Formula	Space group	Theory	Result	experiment
hexagonal Hf1 Zr1	P-6m2	PBE	cell length a 3.217 Å; unit-cell edge length c 5.115 Å	-
trigonal Al10 Mo1 W1	P312	PBE	cell length a 4.916 Å; unit-cell edge length c 8.887 Å	-
orthorhombic Pd1 S2	Pbca	LDA	cell length a 5.467 Å; b-axis lattice constant 5.529 Å; unit-cell edge length c 6.978 Å; D$_{calc}$ 5.371 g/cm^3; average nearest-neighbour interatomic distance 2.155 Å; separation of the closest pair of atoms 2.077 Å	a = 5.46, b = 5.541, c = 7.531 Å (powder, on the paper's own axes), density = 4.71 g/cm³ (orthorhombic)
hexagonal Ni1 Pd1 Si1	P-62m	PBEsol	cell length a 6.093 Å; unit-cell edge length c 3.445 Å; D$_{calc}$ 8.689 g/cm^3; average nearest-neighbour interatomic distance 2.355 Å; separation of the closest pair of atoms 2.313 Å	-